{"compound": "GeSi10C", "space_group": "P3m1", "system": "-1% biaxial strain in the (0001) plane", "method": "GGA-PBEsol", "V/N [Å3/atom]": 18.3}
{"compound": "HfAuCuZn", "space_group": "F-43m", "method": "r²SCAN", "V/N [Å3/atom]": 16.0}
{"compound": "Cd2Zn2Se3Te", "space_group": "C2", "method": "PBE0", "V/N [Å3/atom]": 27.3}
{"compound": "PdGeTe", "space_group": "Pmn2_1", "method": "WC", "V/N [Å3/atom]": 21.3}
{"compound": "LiCd2GaTe4", "space_group": "I-42m", "method": "SevenNet-0 (machine-learned potential)", "V/N [Å3/atom]": 33.6}
{"compound": "LaZnGa3", "space_group": "I-4m2", "method": "HSE", "V/N [Å3/atom]": 20.0}
{"compound": "TiAuGa2", "space_group": "P4/mmm", "method": "r²SCAN", "V/N [Å3/atom]": 15.9}
{"compound": "TiSi2-type TiGe2", "method": "HSE03", "V/N [Å3/atom]": 15.7, "expt.": "volume 15.97 Å³/atom (diffraction)"}
{"compound": "Al4NSb3", "space_group": "I-42m", "system": "+4.5% uniaxial strain along [110]", "method": "MACE-MPA-0 (machine-learned potential)", "V/N [Å3/atom]": 23.7}
{"compound": "Sr2CaSnTe4", "space_group": "P2/m", "method": "r²SCAN", "V/N [Å3/atom]": 35.3}
{"compound": "zinc-blende Si0.5Ge0.5", "system": "+1% biaxial strain in the (111) plane", "method": "WC", "V/N [Å3/atom]": 21.8}
{"compound": "AgCNTe", "space_group": "Pnnm", "method": "HSE", "V/N [Å3/atom]": 27.7}
{"compound": "V6RuCo", "space_group": "Pm-3", "method": "optPBE-vdW", "V/N [Å3/atom]": 13.1}
{"compound": "CaCu2GaSi", "space_group": "I4mm", "method": "HSE", "V/N [Å3/atom]": 17.3}
{"compound": "Sc2O2S", "space_group": "P-3m1", "system": "+1.5% biaxial strain in the (0001) plane", "method": "GGA-PBEsol", "V/N [Å3/atom]": 13.5, "expt.": "unstrained Sc2O2S (P63/mmc): volume 13.43 Å³/atom (diffraction)"}
{"compound": "MgY2Co2", "space_group": "Immm", "system": "at 1.5 GPa", "method": "GGA-PBEsol", "V/N [Å3/atom]": 18.6}